Calculated properties

With MEAM (force field), we obtain for AlN (aluminum nitride) [F-43m, no. 216] (+0.8% (001) biaxial strain) an E_strained − E_unstrained of 0.735 meV/atom and an average in-plane stress (σ_xx + σ_yy)/2 (tensile > 0) of 1.380 GPa. With rev-vdW-DF2, we obtain for Pb5Ge3O8 [Cm, no. 8] a density ρ of 8.082 g/cm^3, an average nearest-neighbor distance of 2.109 Å, a cell parameter a of 4.991 Å, a b-axis length of 4.877 Å, a length of lattice vector c of 23.33 Å and a ∠(a, c) of the conventional cell of 90.97 deg. With DFT-PBE, we obtain for LiNiO6Cl [P312, no. 149] a calculated energy gap of 1.09 eV. With MACE-MPA-0 (machine-learned potential), we obtain for InGaTeSe [Ima2, no. 46] (+1% uniaxial strain parallel to [100]) an E_strained − E_unstrained of 0.494 meV/atom and a stress along the uniaxial loading direction (positive for tension) of 0.517 GPa. With DFT-PBEsol, we obtain for MgZn2O3 [P3m1, no. 156] (-3% uniaxial strain parallel to [1-100]) a mean transverse strain ε_trans of 1.099 %. With DFT-HSE06, we obtain for Ba3Zr2TiO9 [P4/mmm, no. 123] (+0.5% uniaxial strain parallel to [110]) a calculated lowest direct bandgap of 3.433 eV. Calculations on Sn5Si7 [Cm, no. 8] (+2% biaxial strain parallel to (001), zero out-of-plane strain) with PET-OMAD-S (machine-learned potential) yield an E_strained − E_unstrained of 8.903 meV/atom and an average in-plane stress (σ_xx + σ_yy)/2 (tensile > 0) of 2.677 GPa. With PET-OMat-S+D3(BJ) (machine-learned potential), we obtain for TaNb2VO10 [P-4] a volume of 14.2 A^3/atom. Calculations on MnFe4 [R-3m] with revTPSS (remark: doubtful) yield a DOS within ~0.2 eV of E_F of 1.566 states/eV per atom. When Ga3AlN4 (alloy, P63mc) is measured, the band gap is 3.95 eV (film, 106 nm, 300 K, spectroscopic ellipsometry). Calculations on Ga3AlN4 [P-43m, no. 215] (+2% (110) biaxial strain) with HSE06@PBE yield a calculated lowest direct bandgap of 3.447 eV. Calculations on Ge5Si [Imm2] with GFN1-xTB (tight binding) (remark: without LO-TO splitting) yield a highest phonon wavenumber at q = 0 (without LO–TO splitting) of 312 1/cm. Calculations on V2CoNiSi8 [R3m, no. 160] (+2% (0001) biaxial strain) with PET-MAD-S 1.6 (machine-learned potential) yield an E_strained − E_unstrained of 8.858 meV/atom and an average in-plane stress (σ_xx + σ_yy)/2 (tensile > 0) of 4.887 GPa. With WC, we obtain for Hf4NbC5 [R-3m] (remark: doubtful: it includes the strain energy of another functional's geometry) a formation energy per atom of -1.01 eV/atom. Measurements on Ta (Im-3m) find a = 3.3 Å (bcc, 298 K) and a density of 16600 kg/m³ (at STP). With DFT-PBE, we obtain for Ta [Im-3m] a cell parameter a of 3.316 Å, a density ρ of 16.48 g/cm^3 and an average nearest-neighbor distance of 2.872 Å. With PW91, we obtain for a sheet of GaS (remark: doubtful) a harmonic mean of the directional hole effective masses of 3.123 m0. Calculations on BaMnSO2 [P4/mmm, no. 123] (using the SrMnSO2 cell parameters) with DFT-PBE (remark: doubtful: the average over energy may be far from the value at the Fermi level itself, and can even change the other way) yield a DOS within ~0.4 eV of E_F of 0.342 states/eV per atom. In experiments on ThRu2 (Fd-3m), a = 7.651 Å. With DFT-r2SCAN, we obtain for C15 ThRu2 a density ρ of 12.96 g/cm^3, an average nearest-neighbor distance of 2.854 Å, a cell parameter a of 7.634 Å and an average of the 6 shortest interatomic distances from the Ru site of 2.699 Å. Calculations on Mg2SbBr [R-3m, no. 166] with DFT-PBE yield a formation energy per atom of -0.66 eV/atom. With PET-OMAD-S (machine-learned potential), we obtain for BaSrTi2O6 [P4/mmm] (+1.5% uniaxial strain along [001], other dimensions held) an E_strained − E_unstrained of 2.528 meV/atom and a stress along the uniaxial loading direction (positive for tension) of 4.336 GPa. With PET-OMat-S (machine-learned potential), we obtain for CaLa4ZnSe8 [I-4, no. 82] a volume of 26.4 A^3/atom. With DFT-PBEsol, we obtain for PtRu2CoSi4 [Pm, no. 6] a formation energy per atom of -0.67 eV/atom. Calculations on Li2AlGa2As [P3m1, no. 156] (+3% biaxial strain parallel to (10-10), zero out-of-plane strain) with RPBE yield a DOS within ~0.2 eV of E_F of 0.201 states/eV per atom. Calculations on Zn3As2S2Cl8 [C2/m, no. 12] with HSE06@PBE yield a calculated energy gap of 3.54 eV. With WC, we obtain for Fe3Co3Si2 [R3m, no. 160] (+1% (0001) biaxial strain) a DOS within ~0.2 eV of E_F of 0.530 states/eV per atom, a spin polarization near the Fermi level of -15.41 % and a largest on-site spin moment of 2.640 Bohr magnetons. Calculations on a sheet of TiPt2Se3S3 with PBE+D3(BJ) yield an average nearest-neighbor distance of 2.451 Å, a distance between the outermost atomic planes of 12.92 Å, a cell parameter a of 3.592 Å and an average of the 6 shortest interatomic distances from the Ti site of 2.516 Å. With AM05, we obtain for WS3 [P4/ncc] (remark: doubtful: it includes the strain energy of another functional's geometry) a formation energy per atom of -0.26 eV/atom. With DFT-PBEsol, we obtain for EuGa2 [P6/mmm] an average electron speed at the Fermi level of 2.591 10⁵ m/s and a largest on-site spin moment of 6.518 Bohr magnetons. Calculations on PbSiC2 [P3m1, no. 156] with DFT (LDA) yield a harmonic mean of the directional hole effective masses of 0.435 m0, an isotropic shear modulus μ (Hill approximation) of 115.7 GPa, a Hill Young's modulus E_H of 279.9 GPa, an elastic constant C11 of 326.8 GPa and an elastic constant C12 of 90.38 GPa. Experiment gives WS2 (R3m) at ambient pressure a volume of 17.74 Å³/atom (diffraction). Calculations on 3R-tungsten disulfide [R3m, no. 160] (at 0.5 gigapascals) with GFN1-xTB (tight binding) yield a volume of 16.8 A^3/atom. With DFT-r2SCAN, we obtain for CeMo2CSi2 [P4/mmm, no. 123] (+0.5% (110) biaxial strain) (remark: doubtful) a DOS within ~0.2 eV of E_F of 0.732 states/eV per atom. With DFT-PBEsol, we obtain for Na4TiP2O9 [Cmme, no. 67] (+2% axial strain along [001] at fixed cross-section) (remark: without LO-TO splitting) a highest phonon wavenumber at q = 0 (without LO–TO splitting) of 1144 1/cm. With DFT-r2SCAN, we obtain for FeOsO4 [C2/m, no. 12] a largest on-site spin moment of 3.960 Bohr magnetons.